| crystal | space group | case | functional | remark | result | experiment |
|---|---|---|---|---|---|---|
| tetragonal In2GaP3 | No. 119 | - | HSE06 | - | calculated smallest direct gap 1.484 eV | - |
| InNbS4 | I-4 | - | PBEsol | - | elastic constant C13 12.66 GPa; elastic constant C33 34.02 GPa; elastic constant C44 11.98 GPa; Poisson's ratio (Hill average) 0.219; longitudinal speed of sound in a polycrystal 2.735 km/s; transverse speed of sound in a polycrystal 1.640 km/s | - |
| monoclinic MgSnZn2O4 | No. 12 | at 12 GPa | PBE | - | volume 11.0 Å³/atom | - |
| AlB5P6 | Amm2 | - | PBE+D3(BJ) | - | density of states within about 0.4 eV of the Fermi level 0.061 states/eV per atom | - |
| orthorhombic Pb3Sn3STe5 | No. 47 | -0.75% uniaxial strain along [001] | r2SCAN | - | volume 32.3 Å³/atom | - |
| Ir2Cu3Al3 | P-6m2 | - | LDA | - | volume 14.1 Å³/atom | - |
| spinel CoCr2O4 | Fd-3m | - | PBEsol | - | largest spin moment on one atom 2.290 μB | - |
| TiNbC2 | P4/mmm | +4.5% biaxial strain in the (001) plane, other dimensions held | r2SCAN | - | calculated band gap 0.00 eV | - |
| monoclinic HfVN2F2 | No. 6 | - | RPBE | - | net magnetic moment 0.17 μB/atom | - |
| monoclinic Nb3VC2N2 | No. 8 | - | LAK | - | calculated band gap 0.00 eV | - |
| orthorhombic La2Ti2O7 | No. 36 | -2.25% biaxial strain in the (001) plane | r2SCAN | - | calculated smallest direct gap 3.701 eV | unstrained La2Ti2O7 (monoclinic perovskite, P21): band gap = 3.8 eV |
| orthorhombic Rb5Cl3Br2 | No. 71 | - | PBEsol | - | mean electron effective mass 0.39 m_e | - |
| Zn4SnGeSi2N8 | P1 | -3% biaxial strain in the (001) plane, other dimensions held | HSE06@PBE | - | calculated smallest direct gap 3.725 eV | - |
| PbCl2-type BaBr2 | - | at 4 GPa | PBEsol | - | lattice constant a 7.761 Å; lattice constant b 4.751 Å; lattice constant c 9.576 Å; density 5.589 g/cm³; mean distance to the nearest neighbour 3.142 Å; shortest distance from Ba to its first shell of neighbours 3.081 Å | BaBr2 (Pnma): a = 8.276, b = 4.956, c = 9.919 Å (diffraction, on the paper's own axes); BaBr2 (Pnma) at ambient pressure: density = 4.78 g/cm³ (298 K) |
| tetragonal InGa2PBi2 | No. 119 | - | PET-MAD-S 1.6 (machine-learned potential) | without LO-TO splitting | highest zone-center phonon frequency 292 cm-1 | - |
| monoclinic HgSiO3 | No. 12 | - | PBE | without LO-TO splitting | highest zone-center phonon frequency 822 cm-1 | - |
| LiNbO3 | P4mm | - | HSE06@PBE | doubtful: the cells may differ in a second way, such as a distortion that only some of them made, so their differences needn't come from the stated change | calculated smallest direct gap 4.608 eV | LiNbO3 (R3c): smallest direct gap = 4.12 eV (optical absorption) |
| hexagonal TiAl | No. 187 | +2% biaxial strain in the (0001) plane | PET-OMat-S (machine-learned potential) | without LO-TO splitting | highest zone-center phonon frequency 339 cm-1 | - |
| orthorhombic MgCu2ZnO4 | No. 47 | - | r2SCAN | - | density of states within about 0.2 eV of the Fermi level 0.347 states/eV per atom | - |
| MgZnO2 | P3m1 | +3% biaxial strain in the (0001) plane, other dimensions held | PBE | - | energy relative to the unstrained cell 18.32 meV/atom; mean in-plane stress, positive in tension 7.669 GPa | - |
| HfZrS4 | - | sheet, +3% biaxial strain in its plane | PET-OMAD-S (machine-learned potential) | - | energy relative to the unstrained cell 17.53 meV/atom; mean in-plane stress, positive in tension 2.359 N/m | - |
| tetragonal K2SrH2Br2 | No. 123 | at 8 GPa | rSCAN | - | calculated band gap 3.01 eV | - |
| orthorhombic Fe2Pt3Pd3 | No. 65 | at 20 GPa | PBE | - | volume 13.6 Å³/atom | - |
| tetragonal La2ZnTi3O10 | No. 119 | +0.8% biaxial strain in the (110) plane | MS2 | - | calculated band gap 2.46 eV | - |
| cubic K2ReBr6 | No. 225 | +1% biaxial strain in the (111) plane | PBE | not the ground state | volume 34.0 Å³/atom | unstrained K2ReBr6 (Fm-3m): volume = 31.65 Å³/atom (diffraction) |
| In4As3N | P-43m | - | PBEsol | doubtful: differences from other cells or methods may come from unequal k-meshes, smearings or other settings | bulk modulus 67 GPa | - |
| trigonal Se | P3221 | at 0.5 GPa | PBEsol | - | calculated band gap 0.34 eV | Se (hexagonal selenium, P3121) at ambient pressure: band gap = 1.8 eV (quoted experimental value) |
| trigonal ZrTiS4 | No. 164 | +1.8% shear strain between [0001] and [1-100] | PBE+D3(BJ) | - | mean distance to the nearest neighbour 2.487 Å; shortest distance from Ti to its first shell of neighbours 2.442 Å; longest distance from Ti to its first shell of neighbours 2.445 Å | - |
| Hf3S4Se2 | - | sheet, +0.5% uniaxial strain in its plane, at right angles to a shortest lattice vector | PBE | doubtful | mean electron effective mass 0.41 m_e | - |
| tetragonal B4NPAs2 | No. 111 | - | PET-OMat-S (machine-learned potential) | - | elastic constant C44 158.0 GPa | - |
| orthorhombic MnSiO4 | No. 65 | - | PBE | not the ground state | net magnetic moment 0.50 μB/atom | - |
| cubic Sr4Sn3 | No. 220 | - | PBE | - | calculated band gap 0.00 eV | - |